RuAl2 (I4/mmm) was studied in MACE-MPA-0+D3(BJ) (machine-learned potential), where its V/N equals 13 Å³/atom.
Within r2SCAN meta-GGA, TaNb3P4 (Pmm2) is found to have a V/N of 16 Å³/atom.
Within rev-vdW-DF2, CdPSe$_{3}$ (R$\bar{3}$) is found to have a V/N of 25 Å³/atom.
SnSi5Ge6 (Cm) was studied in GFN1-xTB (tight binding), where its V/N equals 24 Å³/atom.
Within SevenNet-0 (machine-learned potential), dicobalt boride (I4/mcm) is found to have a V/N of 9 Å³/atom. As measured, it has a volume of 8.85 Å³/atom (diffraction).
ZrTi$_{3}$O$_{8}$ (I$\bar{4}$2m) was studied in DFT (PBE), where its V/N equals 11 Å³/atom.
Ti$_{2}$ZrNbO$_{8}$ (C222) was studied in DFT-LDA (remark: doubtful), where its V/N equals 12 Å³/atom.
SnSi$_{3}$C$_{4}$ (Cm) was studied in GFN1-xTB (tight binding), where its V/N equals 12 Å³/atom.
MnP-type PtGe (Pnma) was studied in r2SCAN meta-GGA, where its V/N equals 16 Å³/atom. Experiment gives it a volume of 16.08 Å³/atom (diffraction).
Within r2SCAN meta-GGA, Ta$_{3}$NbC$_{4}$ (Pm$\bar{3}$m) is found to have a V/N of 11 Å³/atom.
fcc metallic silver was studied in PET-OMAD-S (machine-learned potential), where its V/N equals 17 Å³/atom. Experimentally, it has a volume of 16.87 Å³/atom (diffraction).
Mg$_{6}$Zn$_{3}$CdO$_{10}$ (Pm) was studied in DFT (PBE), where its V/N equals 10 Å³/atom.
Within SevenNet-0+D3(BJ) (machine-learned potential), Li2Ge2O5 (Ccc2) is found to have a V/N of 13 Å³/atom.
ZrSn$_{2}$ (Fddd) was studied in DFT (PBE), where its V/N equals 23 Å³/atom.
Within vdW-DF-cx, zinc tungsten oxide (P2/c) is found to have a V/N of 11 Å³/atom. When it is measured, the volume is 11.07 Å³/atom (293 K, diffraction).
Pd$_{6}$Bi$_{3}$SbSe$_{4}$ (Cm) was studied in DFT (PBE), where its V/N equals 22 Å³/atom.
I3 Sr1 Tl1 (#63) was studied in DFT (PBEsol), where its V/N equals 41 Å³/atom.
ZrSnGeSiO$_{8}$ (Pm) was studied in DFT (PBEsol), where its V/N equals 11 Å³/atom.
alpha-anhydrous cadmium sulfate (Pmn2$_{1}$) was studied in DFT (PBEsol), where its V/N equals 12 Å³/atom. Experimentally, it has a volume of 12.12 Å³/atom (diffraction).
Pt$_{2}$STe (P2$_{1}$/m) was studied in PET-OMAD-S (machine-learned potential), where its V/N equals 20 Å³/atom.
periclase (magnesium monoxide) was studied in PET-OMat-S (machine-learned potential), where its V/N equals 10 Å³/atom. When it is measured, the volume is 9.35 Å³/atom (300 K, diffraction).
Within PBE+D3(BJ), Zr$_{3}$TaSe$_{8}$ (P2/m) is found to have a V/N of 23 Å³/atom.
Within rVV10, GeBi2Te4 (R3m) is found to have a V/N of 34 Å³/atom. When GeBi2Te4 (R-3m) is measured, the volume is 29.61 Å³/atom (diffraction).
HfZr$_{3}$NbN$_{5}$ (Imm2) was studied in r2SCAN meta-GGA, where its V/N equals 12 Å³/atom.